- Hf<sub>2</sub>CsTe<sub>6</sub> in Immm, no. 71: r²SCAN+rVV10 density 6.98 g/cm³, energy above competing phases 35 meV/atom, cohesive energy 4.14 eV/atom, states at Fermi level 0.12 per eV per atom
- Ca3Nb2O8 in R-3m: r²SCAN with the gap of HSE06, with independent particles highest principal long-wave refractive index 1.94, energy of the single oscillator that stands for its dispersion 9.7 eV
- MnTa in Pm-3m, no. 221: r²SCAN+DMFT at 600 K with a fixed double counting (remark: with mostly assumed scattering) paramagnet's power factor at 600 K by DMFT 0.0 μW/(cm K²), paramagnet's electronic thermal conductivity at 600 K by DMFT 43.7 W/(m K)
- kesterite ZnCu<sub>2</sub>GeTe<sub>4</sub>: HSE06+D3 calculated band gap 0.7 eV
- CaTe<sub>3</sub>O<sub>8</sub> in P4<sub>2</sub>/m, no. 84: DD-r²SCANH with spin-orbit coupling calculated band gap 4.4 eV
- AgMgGaSe3 in C222: r²SCAN+rVV10 bulk modulus 57 GPa
- MgNiSi2 in P21/m: DFT (r2SCAN) shear modulus 48 GPa, Young's modulus 126 GPa
- MnNiLiO<sub>4</sub> in Imma, no. 74: r²SCAN+U largest atomic moment 2.64 μB, magnetisation 0.70 T, lead of parallel spins over the best other order 4 meV per magnetic atom
- ScGe2 in Cmcm: DFT-PBEsol shear modulus 64 GPa, Young's modulus 155 GPa
- Cu3Au-type Ir<sub>3</sub>Hf: r²SCAN, from the Fermi surface mean plasma frequency 5.95 eV
- BiCa<sub>3</sub>N in P6<sub>3</sub>/mmc, no. 194: r²SCAN+rVV10 volume 24 Å³ per atom [experiment: BiCa3N (Pm-3m): volume = 23.36 Å³/atom (diffraction)]
- Pd<sub>4</sub>ErCa<sub>3</sub> in P4/mmm, no. 123: DFT (r2SCAN) (remark: 4f moments left out) net magnetic moment 0.0 μB per atom